1. Ca2ZrTaO6 (space group P4/mmm): MACE-MPA-0 (machine-learned potential) bulk modulus K 165 GPa
2. TiMoCo6 (space group P-6m2): MACE-MPA-0 (machine-learned potential) bulk modulus K 197 GPa
3. Mn4CoP (space group P4/mcc): MACE-MPA-0 (machine-learned potential) bulk modulus K 169 GPa
4. WCo3Si8 (space group Cmmm): GFN1-xTB (tight binding) (remark: doubtful: it relaxed to a cell whose proportions differ from the given one's by over 8%) bulk modulus K 159 GPa
5. ordered W0.5Mo0.5 (space group Cmmm): AM05 bulk modulus K 305 GPa
6. YSc2AlN4 (space group P2/m): DFT-PBEsol bulk modulus K 201 GPa
7. NbVW2 (space group P2/m): DFT-PBE bulk modulus K 237 GPa
8. Pt2CoNi (space group P2/m): EAM (force field) bulk modulus K 222 GPa
9. NaScBi2As2 (space group Pmm2): PET-OMat-S (machine-learned potential) bulk modulus K 34 GPa
10. ordered SnS1.75Te0.25 (space group R3m): SevenNet-l3i5 (machine-learned potential) bulk modulus K 32 GPa
11. ordered Cd0.5Zn0.5S (space group P3m1): PET-OMAD-S (machine-learned potential) bulk modulus K 66 GPa
12. ZrSiO4 (space group F-43m): DFT-PBE bulk modulus K 102 GPa; vs observed: ZrSiO4 (I41/amd): bulk modulus 224.5 GPa (single crystal, isothermal)